Q: What does DFT (LDA) give for rock-salt MgSe (Fm-3m)?
A: The average volume per atom is 19.6 Å³/atom.

Task: estimate the PET-OMAD-S (machine-learned potential) result for zinc blende Sn0.5Ge0.5 (under 2 GPa).
Answer: average volume per atom 27.5 Å³/atom

Q: What does r2SCAN+SOC give for Ag5SnSb (P4/mmm)?
A: The average volume per atom is 20.8 Å³/atom.

Task: estimate the DFT-HSE06 result for Tl2TaSI5 (I4mm, no. 107).
Answer: average volume per atom 41.2 Å³/atom

Task: estimate the DFT-PBEsol result for ScNbCo4 (F-43m, no. 216) (biaxial ε∥ = +1%, (110) plane).
Answer: average volume per atom 12.6 Å³/atom

Q: What does DFT-PBEsol give for ScAgCd2 (Fm-3m, no. 225) (biaxial ε∥ = -0.8%, (111) plane)?
A: The average volume per atom is 18.8 Å³/atom.

Q: What does PBE0 give for RbYRuH6 (F-43m, no. 216)?
A: The average volume per atom is 11.5 Å³/atom.

Task: estimate the MACE-MPA-0 (machine-learned potential) result for RbLiZnO2 (C2/m, no. 12).
Answer: average volume per atom 14.5 Å³/atom

Q: What does HSEsol give for CaMg2PdPt (Cmcm, no. 63)?
A: The average volume per atom is 20.3 Å³/atom.

Task: estimate the TM result for BaMgSb (I4/mmm, no. 139).
Answer: average volume per atom 31.8 Å³/atom

Q: What does MACE-MPA-0 (machine-learned potential) give for NaAlS2 (C2/c)?
A: The average volume per atom is 22.4 Å³/atom.

Q: What does rev-vdW-DF2 give for PtS2 (P63mc)?
A: The average volume per atom is 19.2 Å³/atom.
Experimentally, PtS2 (P-3m1) has a volume of 18.26 Å³/atom (diffraction).

Task: estimate the rMS-RPBEl result for ordered Ge0.75Si0.25 (R3m, no. 160) (biaxial ε∥ = -1%, (0001) plane).
Answer: average volume per atom 22.0 Å³/atom

Task: estimate the MACE-MPA-0 (machine-learned potential) result for ordered In0.6Al0.4As (I-4m2, no. 119).
Answer: average volume per atom 26.9 Å³/atom

Task: estimate the rev-vdW-DF2 result for SnGeP2 (I-42d).
Answer: average volume per atom 23.5 Å³/atom

Q: What does DFT (LDA) give for Li2Ga (Cmcm, no. 63)?
A: The average volume per atom is 14.2 Å³/atom.
In experiments on Li2Ga (Cmcm), the volume is 15.83 Å³/atom (diffraction).